DFT results

At the PBEsol+D3 level, Li4SnSiS6 (P1) (+1.5% uniaxial strain along [100]) shows a calculated minimum vertical band gap of 2.319 eV.

According to hybrid DFT (HSE06), Hf2Mn (I4/mmm) (on the lattice of Ta2Mn) has an elastic Debye temperature θ_D of 343.5 K.

At the PET-MAD-S 1.6 (machine-learned potential) level, ScWMo4 (C2/m) (-2% uniaxial strain along [001]) shows a strain energy of 5.449 meV per atom and a tension-positive uniaxial stress of -5.319 GPa.

At the DFT (r2SCAN) level, Zr6MnAu (Fmmm) shows an average DOS within approximately ±0.4 eV of the Fermi level of 0.993 states/eV per atom.

At the DFT (r2SCAN) level, Cu2AuIn4 (C2/m) shows a wavenumber of the lowest-lying optical phonon at the Brillouin zone centre (negative if imaginary) of 62.31 cm⁻¹.

According to DFT-PBEsol, Ta3Ti2W3 (Immm) (+0.8% uniaxial strain along [001]) has an atomic volume of 16.5 Å³/atom.

At the SevenNet-l3i5 (machine-learned potential) level, AlLiF6 (Fm-3m) (remark: without LO-TO splitting) shows a maximum zone-center phonon frequency (no LO-TO splitting) of 547 cm⁻¹.

According to evGW@r2SCAN, C6H8B2O4 (P-1) has a calculated minimum vertical band gap of 6.617 eV.

At the HSEsol level, NbWCoCu (Pmm2) (on the lattice of NbWIrCu) shows an average DOS within approximately ±0.2 eV of the Fermi level of 0.540 states/eV per atom and a mean Fermi speed of 4.636 10⁵ m/s.

According to MACE-MPA-0 (machine-learned potential), Sc2TaMn3 (P4/mmm) has an atomic volume of 15.9 Å³/atom.

In the lab, C4H6N4O3S2 (P-1) shows a volume of 10.81 Å³/atom (100 K, diffraction). At the r2SCAN+D3(BJ)-ATM level, C4H6N4O3S2 (P-1) shows an atomic volume of 10.6 Å³/atom.

According to SOGGA11, Pt5NiP (P4/mmm) has an E_form of -0.22 eV/atom.

According to EAM (force field), Ti6MoCo5 (Immm) has a wavenumber of the lowest-lying optical phonon at the Brillouin zone centre (negative if imaginary) of 44.22 cm⁻¹.

At the r2SCAN+rVV10 level, SnIn2Se4 (R-3m) (R-3m order with 40% unlike pairs) shows an average DOS within approximately ±0.4 eV of the Fermi level of 0.108 states/eV per atom.

At the r2SCAN+rVV10 level, CuRuBr6 (C2/m) shows a net magnetization of 0.25 μB/atom.

At the optPBE-vdW level, Mn2CoGe (P4/mmm) shows an E_form of -0.08 eV/atom.